Task: estimate the r²SCAN result for intermetallic Na2LiPd3 in P63/mmc.
Answer: average volume per atom 17.4 Å³/atom

Q: What does r²SCAN give for LiVO2 in Fd-3m?
A: The enthalpy of formation is -2.54 eV/atom.

Q: What does r²SCAN give for Be4SiN4 in P-4m2?
A: The enthalpy of formation is -1.21 eV/atom.

Q: What does the RPA on formation and cohesion (on PBEsol's orbitals) give for TlF3 (thallium fluoride) in R-3c?
A: The RPA formation energy is -1.75 eV/atom and the cohesive energy E_coh from ACFDT-RPA is 2.73 eV/atom.
When TlF3 (Pnma) is measured, the formation enthalpy is -573.2 kJ/mol (298 K).

Task: estimate the r²SCAN result for Cs4Ni3AlO8 (cesium nickel aluminum oxide) in P-4.
Answer: highest magnetic moment on any atom 1.77 μB, saturation magnetic polarisation Js 0.00 T and FM stabilisation energy against the most favourable competing order -240 meV per magnetic atom

Task: estimate the r²SCAN result for SrIr3B2 in P6/mmm.
Answer: enthalpy of formation -0.57 eV/atom

Q: What does PBE give for intermetallic MnIrAl in I-4m2?
A: The highest magnetic moment on any atom is 3.27 μB, the saturation magnetic polarisation Js is 0.00 T, the magnitude of the spin polarisation P at the Fermi energy is 0.0 % and the FM stabilisation energy against the most favourable competing order is -314 meV per magnetic atom.

Task: estimate the PBE result for Bi8Te9 (bismuth telluride) in R-3m.
Answer: ρ_calc 7.56 g/cc, decomposition energy ΔEd (compound minus competing phases) 3 meV atom⁻¹, atomisation energy per atom 2.68 eV/atom and DOS at EF 0.03 per eV per atom

Q: What does r²SCAN+rVV10 give for KNaPbCl6 (potassium sodium lead chloride) in P-31c?
A: The first-stage gravimetric Cl2 release capacity is 7.4 %.

Q: What does r²SCAN+rVV10 give for Tl3Ag2CuTe3 (thallium silver copper telluride) in P-62m?
A: The average volume per atom is 29.0 Å³/atom.

Task: estimate the PBE result for TaRu3 in P63/mmc.
Answer: average volume per atom 14.8 Å³/atom

Task: estimate the r²SCAN result for intermetallic LiZrIrSn in F-43m.
Answer: enthalpy of formation -0.46 eV/atom

Task: estimate the r²SCAN+rVV10 result for Ba2BiNbO6 (barium bismuth niobium oxide) in R-3.
Answer: magnetization M 0.00 Bohr magnetons per atom

Q: What does HSEsol give for SnTe (tin telluride) in Pnma?
A: The average volume per atom is 31.1 Å³/atom.
When SnTe (Fm-3m) is measured, the volume is 31.45 Å³/atom (diffraction).

Q: What does r²SCAN give for CaRuGeH in P4/nmm?
A: The enthalpy of formation is -0.52 eV/atom.

Task: estimate the r²SCAN+U result for Ag4U3O10 (silver uranium oxide) in Cmmm (remark: the magnetic order is undecided).
Answer: highest magnetic moment on any atom 0.88 μB, saturation magnetic polarisation Js 0.04 T and magnitude of the spin polarisation P at the Fermi energy 2 %

Task: estimate the r²SCAN result for Ca2VO4 (calcium vanadium oxide) in Cmce (remark: the magnetic order is undecided).
Answer: highest magnetic moment on any atom 0.76 μB, saturation magnetic polarisation Js 0.14 T, magnitude of the spin polarisation P at the Fermi energy 100 % and FM stabilisation energy against the most favourable competing order 0.0 meV per magnetic atom

Q: What does HSE06 give for TlSrI3 in Pnma?
A: The theoretical E_gap is 4.19 eV.

Task: estimate the PBE result for Li2Mn5F12 (lithium manganese fluoride) in C2/m.
Answer: highest magnetic moment on any atom 4.21 μB, saturation magnetic polarisation Js 0.70 T and FM stabilisation energy against the most favourable competing order -28.2 meV per magnetic atom

Q: What does PBEsol give for intermetallic Sc2CoIn in P4/mmm?
A: The average volume per atom is 18.2 Å³/atom.

Task: estimate the r²SCAN result for TaNiAs2 (tantalum nickel arsenide) in Pnma.
Answer: enthalpy of formation -0.46 eV/atom

Q: What does PBE give for Cs6Na2Te (cesium sodium telluride) in Fm-3m?
A: The ρ_calc is 2.04 g/cc, the decomposition energy ΔEd (compound minus competing phases) is 56 meV atom⁻¹, the atomisation energy per atom is 1.28 eV/atom and the DOS at EF is 0.66 per eV per atom.

Task: estimate the r²SCAN+rVV10 result for Cs2LuCrS4 in R-3m (remark: the magnetic order is undecided).
Answer: highest magnetic moment on any atom 2.95 μB, saturation magnetic polarisation Js 0.18 T and FM stabilisation energy against the most favourable competing order 0.0 meV per magnetic atom

Task: estimate the PBE result for CsCr2F6 (cesium chromium fluoride) in Fd-3m.
Answer: highest magnetic moment on any atom 2.83 μB, saturation magnetic polarisation Js 0.55 T, magnitude of the spin polarisation P at the Fermi energy 100 % and FM stabilisation energy against the most favourable competing order 29 meV per magnetic atom

Task: estimate the G0W0 from r²SCAN, before the exciton result for AlSeCl in Pnma.
Answer: theoretical G₀W₀ quasiparticle gap (excitonic effects neglected) 5.75 eV

Q: What does r²SCAN give for Ni2CoTeO6 in R-3?
A: The average volume per atom is 10.4 Å³/atom.

Task: estimate the HSE06 result for Li2SiAs2 in I-42d.
Answer: theoretical smallest valence-to-conduction band separation at the same k-point 2.09 eV

Q: What does r²SCAN give for Ti3Nb3Ga2B (titanium niobium gallium boride) in P-62m (spin-unpolarized)?
A: The G-modulus is 83 GPa and the Young's modulus (Y) is 211 GPa.

Task: estimate the HSE06 result for TiP2Se3S3 in P-1.
Answer: theoretical E_gap 2.03 eV

Task: estimate the r²SCAN result for K7Cu2F11 in I4/mmm (remark: the magnetic order is undecided).
Answer: highest magnetic moment on any atom 0.77 μB, saturation magnetic polarisation Js 0.07 T, magnitude of the spin polarisation P at the Fermi energy 100 % and FM stabilisation energy against the most favourable competing order 0.0 meV per magnetic atom

Task: estimate the r²SCAN result for EuMg3SiN4 in I41/a (remark: the magnetic order is undecided).
Answer: magnetization M 0.78 Bohr magnetons per atom

Task: estimate the r²SCAN result for Ra(N3)2 in C2/m.
Answer: magnetization M 0.00 Bohr magnetons per atom